Simulation summary

## Pt1 Se1 Te1 [P6₃mc]
rev-vdW-DF2 results
mean atomic volume: 23.1 A^3/atom

## ordered BCl₀.₅Br₂.₅ [Pm], at 1 GPa
PET-MAD-S 1.6+D3(BJ) (machine-learned potential) results
mean atomic volume: 26.7 A^3/atom

## Cd1 Co1 F5 [Immm], spins alternating (110) planes
r2SCAN results
mean atomic volume: 14.2 A^3/atom

## FePb2TaO6 [I4/m]
r2SCAN results
remark: not the ground state
mean atomic volume: 12.8 A^3/atom

## LaCuCoP2 [I-4m2]
WC results
mean atomic volume: 15.5 A^3/atom

## Au1 Lu1 Te2 [R3̄m]
r2SCAN results
mean atomic volume: 27.9 A^3/atom

## Ga3 Ge2 Ni1 Sc3 [P6̄2m]
MACE-MPA-0 (machine-learned potential) results
mean atomic volume: 17.1 A^3/atom

## Al1 Mg3 Pd4 [I4/mmm]
LDA results
mean atomic volume: 14.7 A^3/atom

## Ba1 Ge1 Ni2 [P6₃/mmc]
r2SCAN results
mean atomic volume: 20.5 A^3/atom

## Al1 Ni1 Pd1 Zr1 [P6̄m2]
r2SCAN results
mean atomic volume: 15.8 A^3/atom

## In6AlSb3As4 [R3m]
MACE-MPA-0 (machine-learned potential) results
mean atomic volume: 25.0 A^3/atom

## SrCd6Zn4 [P-6m2]
OFR2 results
mean atomic volume: 20.5 A^3/atom

## Cs2 Pb1 Se6 Sn1 [P1], -2% biaxial strain in the (001) plane
HSE06 results
remark: doubtful: it relaxed to a cell whose proportions differ from the given one's by over 8%
mean atomic volume: 37.4 A^3/atom

## Mg2Cd2S3Se [Pmm2]
r2SCAN results
mean atomic volume: 24.8 A^3/atom

## Ag8 Zr1 [I4/mmm]
EAM (force field) results
mean atomic volume: 17.6 A^3/atom

## Mg1 Ni7 [Fm3̄m], +0.5% biaxial strain in the (001) plane
EAM (force field) results
mean atomic volume: 12.7 A^3/atom

## Pb1 Sn2 Te3 [P3̄m1]
LDA results
mean atomic volume: 30.8 A^3/atom

## Cu1 Fe2 Se4 [C2/m]
MACE-MPA-0 (machine-learned potential) results
mean atomic volume: 17.5 A^3/atom

## Cu1 Ga1 Mg2 Se4 [I4̄], at 4 GPa
MS-B86bl results
mean atomic volume: 23.0 A^3/atom

## Ga1 Na1 S2 [I4̄2d]
PBEsol results
mean atomic volume: 22.5 A^3/atom

## Ru1 Y1 [Pm3̄m]
WC results
mean atomic volume: 19.0 A^3/atom

## V [Fm-3m]
PET-OMat-S (machine-learned potential) results
mean atomic volume: 13.9 A^3/atom
experiment: V (Im-3m): volume 13.85 Å³/atom (diffraction)

## In3GaAs3P [P4/mmm]
PET-OMAD-S (machine-learned potential) results
mean atomic volume: 21.1 A^3/atom

## Co1 Ge2 Hf1 Nb1 [C2/m], +2% biaxial strain in the (001) plane
r2SCAN results
mean atomic volume: 16.0 A^3/atom